Computed values

Calculations on LaAsO4 [I41/amd] with r2SCAN yield a mean atomic volume of 15.0 Å³ per atom.
Calculations on AlN2Ti3 MAX phase with r2SCAN yield a shear modulus G of 137 GPa and a Young's modulus of 332 GPa.
Calculations on a N-on-O substitution in La2O5S2Zr2 [I4/mmm, #139] with the study of a defect (r2SCAN, against HSE06's band edges, with one trapped carrier's self-interaction removed) yield a ΔHf of the defect at EF = E_VBM + Eg/2 in its most favorable growth limit of 0.98 eV.
With r2SCAN+rVV10, we obtain for Cl3RbSr [R-3, #148] a theoretical density of 2.63 g/cm3, a signed distance to the hull of all other phases (positive above) of 61 meV/atom and an E_coh per atom of 3.97 eV per atom.
Calculations on As30GdSe32Te16V [Cm, #8] with r2SCAN+rVV10 yield a shear modulus G of 19 GPa and a Young's modulus of 46 GPa.
With r2SCAN+rVV10, we obtain for Ag7Te4 [P4_332, #212] a ΔEf of 0.00 eV per atom.
Calculations on boron nitride [P6_3mc, #186] (start: r²SCAN) with G0W0@r2SCAN yield a minimum direct band gap Eg (G0W0 on r2SCAN) of 9.93 eV and an Eg,dir − Eg (G0W0 on r2SCAN) of 2.20 eV. As measured, BN (hexagonal (layered), P63/mmc) has a smallest direct gap of 6.42 eV (film, 300 K, photocurrent excitation spectroscopy).
With r2SCAN, we obtain for yttrium scandate [Pnma, #62] an electronic contribution to the dielectric constant from r2SCAN of 4.35.
With DD-r2SCANH with spin-orbit coupling, we obtain for Th3Ni3Sb4 [I-43d] a computed band gap Eg of 0.93 eV.
Calculations on LiSe2Si [P-1, #2] with the study of doping limits (r2SCAN, against HSE06's band edges) yield a p-type doping limit relative to the valence band maximum of 0.65 eV, an n-type doping limit below the CBM of 0.98 eV and a lower of the n-type and p-type doping limits of 0.65 eV.
Calculations on Ba3Mo2O9 [P6_3/mmc, #194] with r2SCAN+U (remark: without LO-TO splitting) yield a highest phonon wavenumber at q = 0 (without LO–TO splitting) of 876 cm-1.
With HSE06, we obtain for Al7GaLu4O24Sc4 [I4_1/a, #88] a static εr of 26.3.